DFT results

When In4N3Sb (Pmm2) is calculated with GGA-PBEsol, the V/N is 19 Å³ per atom.
When corundum-type Mg4Ta2O9 is calculated with MACE-MPA-0 (machine-learned potential), the V/N is 11 Å³ per atom. Experimentally, Mg4Ta2O9 (P-3c1) has a volume of 10.82 Å³/atom (diffraction).
We ran Tersoff (force field) on ordered Si0.5Ge0.5 (Cm) (-1% biaxial strain parallel to (010)) and found that its V/N is 21 Å³ per atom.
When Fe2PtNi9 (P4/mmm) (+1% uniaxial strain along [100]) is calculated with PET-OMat-S (machine-learned potential), the V/N is 11 Å³ per atom.
We ran GFN1-xTB (tight binding) on W6Mo (Fmmm) (-1% biaxial strain parallel to (010)) and found that its V/N is 17 Å³ per atom.
We ran GGA-PBEsol on HfTeO4 (Cmmm) and found that its V/N is 13 Å³ per atom.
When ordered NiSi0.25Ge0.75 (Pm) is calculated with r²SCAN, the V/N is 13 Å³ per atom.
When In2Al2SbPAs2 (P1) (P1 order with 67% unlike pairs) is calculated with r²SCAN, the V/N is 26 Å³ per atom.
We ran MACE-MPA-0 (machine-learned potential) on HgBa2CuO4 (P4/mmm) and found that its V/N is 19 Å³ per atom.
When indium fluoride (InF3) (R-3c) is calculated with r²SCAN, the V/N is 15 Å³ per atom. As measured, InF3 (R-3c) has a volume of 15.19 Å³/atom (diffraction).
We ran GGA-PBEsol on Ti2GeO3 (P-6m2) and found that its V/N is 11 Å³ per atom.
We ran PBE+D2 on hcp magnesium (P63/mmc) (uniaxial strain ∥ [11-20]: +1.5%) and found that its V/N is 21 Å³ per atom. In experiments on unstrained Mg (P63/mmc), the volume is 23.24 Å³/atom (diffraction).